Calculated properties

[LAK] ordered HgSe0.4Te0.6 [I-4m2]: calculated bandgap energy = 0.00 eV
[PBE0] CaZn2P2 [P-3m1]: calculated bandgap energy = 2.22 eV
[HSE06@PBE] RbLaS2 [R-3m], +2% biaxial strain in the (0001) plane, other dimensions held: calculated bandgap energy = 3.64 eV; vs lab value: RbLaS2 (R-3m): band gap = 3.84 eV (doped, band edge in photoluminescence excitation)
[HSE06@PBE] AlGaO3 [R3c], +1.6% biaxial strain in the (0001) plane, other dimensions held: calculated bandgap energy = 4.93 eV; vs lab value: AlGaO3 (alloy, R-3c): band gap = 6.45 eV (film, XPS energy-loss onset)
[MS2] ordered CdS0.5Se0.5 [R3m]: calculated bandgap energy = 1.09 eV
[HSE06@PBE] GaP [R-3m], -0.75% biaxial strain in the (0001) plane: calculated bandgap energy = 1.35 eV; vs lab value: unstrained GaP (F-43m): band gap = 2.26 eV (300 K)
[LAK] AlGaInN3 [P6_3mc]: calculated bandgap energy = 1.67 eV
[GFN1-xTB (tight binding)] cubic BAs [F-43m]: calculated bandgap energy = 1.25 eV; vs lab value: band gap = 1.82 eV (zincblende)